DFT results

When NaBaP3O9 (P2_12_12_1, no. 19) is calculated with RPBE, the volume is 16 Å³ per atom. In the lab, NaBaP3O9 (P212121) shows a volume of 14.02 Å³/atom (diffraction).
When skutterudite RhAs3 is calculated with optB86b-vdW, the elastic constant C33 is 232 GPa, the elastic constant C44 is 71.2 GPa and the elastic constant C66 is 71.2 GPa.
We ran PBEsol on B33 HfPt and found that its volume is 18 Å³ per atom. In the lab, HfPt (Pm-3m) shows a volume of 16.85 Å³/atom (diffraction).
We ran vdW-DF-cx on B6P (R-3m, no. 166) and found that its energy of formation is -0.3 eV per atom. Measurements on it find a formation enthalpy of -129.7 kJ/mol, or -0.19204 eV/atom (298 K, from white phosphorus; uncertainty up to 25 kcal/mol; assumed Debye temperature used, vapour equilibrium).
We ran LDA on EuZn2P2 (P-3m1, no. 164) and found that its volume is 18 Å³ per atom.
We ran r2SCAN on hexagonal Laves phase CaMg2 and found that its volume is 28 Å³ per atom. Experimentally, it has a volume of 28.74 Å³/atom (293 K, diffraction).
When alpha-GeTe is calculated with PBE+D3 (remark: D3 may have made this false), the volume is 28 Å³ per atom. In the lab, GeTe (Fm-3m) shows a volume of 27.16 Å³/atom (diffraction).
When KSi2P3 (C2/c, no. 15) (r2SCAN-optimized structure) is calculated with B3LYP, the calculated least direct gap is 2.34 eV.